First-principles data

Q: What does SCAN give for orthorhombic Sr2Pd4BiAsP2 in #38?
A: The volume is 20 Å³ per atom.

Task: estimate the PET-OMat-S (machine-learned potential) result for R8 Ge in R-3.
Answer: volume 22 Å³ per atom
When Ge (Fd-3m) is measured, the volume is 22.63 Å³/atom (diffraction).

Task: estimate the PBE result for monoclinic WMo2Ni2 in #12.
Answer: volume 14 Å³ per atom

Task: estimate the PET-OMat-S (machine-learned potential) result for monoclinic Tl2BiSbSe4 in #12.
Answer: volume 30 Å³ per atom

Task: estimate the PBE result for monoclinic Zr2Ti2NbN5 in #12.
Answer: volume 11 Å³ per atom

Task: estimate the rev-vdW-DF2 result for monoclinic InGaAl3Sb5 in #8.
Answer: volume 31 Å³ per atom

Task: estimate the LDA result for GeBiSbTe4 in R3m.
Answer: volume 31 Å³ per atom

Task: estimate the PBE result for tetragonal AuTl2 in #140.
Answer: volume 26 Å³ per atom
In the lab, AuTl2 (I4/mcm) shows a volume of 24.60 Å³/atom (diffraction).

Task: estimate the MACE-MPA-0 (machine-learned potential) result for cubic cesium zirconium iodide in #225.
Answer: volume 48 Å³ per atom

Task: estimate the PBE result for orthorhombic InGa4As5 in #44.
Answer: volume 25 Å³ per atom

Q: What does PET-OMat-S (machine-learned potential) give for tetragonal TaNbTe8 in #89?
A: The volume is 30 Å³ per atom.

Task: estimate the PET-OMAD-S (machine-learned potential) result for YSc3InN5 in Cm.
Answer: volume 12 Å³ per atom